Compound	Space group	Case	Method	Remark	Result	experiment
ZnK3H5	No. 140	-0.75% biaxial strain in the (001) plane	PBEsol	-	mean atomic volume 16.3 Å^3/atom	unstrained ZnK3H5 (I4/mcm): volume 17.83 Å³/atom (diffraction)
Zn2PdPt	No. 47	+1% biaxial strain in the (001) plane	PBEsol	-	mean atomic volume 14.0 Å^3/atom	-
ordered W0.5Mo0.5Co3	No. 187	-1% uniaxial strain along [11-20]	PBE	-	unit cell dimension a 5.102 Å; lattice parameter c 4.096 Å; ρ 11.47 g cm⁻³; mean distance to the closest neighbouring atom 2.481 Å; min. Co–1NN distance 2.452 Å; distance from cobalt to the furthest atom in its first coordination sphere 2.630 Å	-
TiHfMn2O6	No. 146	+1% biaxial strain in the (0001) plane	r²SCAN	-	calculated E_g^dir 1.415 eV	-
ordered AlP0.5As0.5	No. 160	-	r2SCAN0	-	calculated E_g^dir 3.915 eV	-
Au3Co3Sb2	No. 99	-	PET-OMat-S (machine-learned potential)	without LO-TO splitting	top zone-centre optical mode 202 cm⁻¹	-
InLiCs2Br6	No. 225	at 1.5 GPa	PET-OMat-S (machine-learned potential)	-	mean atomic volume 31.8 Å^3/atom	-
zinc-blende Sn0.5Ge0.5	-	-	MACE-MPA-0 (machine-learned potential)	-	mean atomic volume 28.5 Å^3/atom	-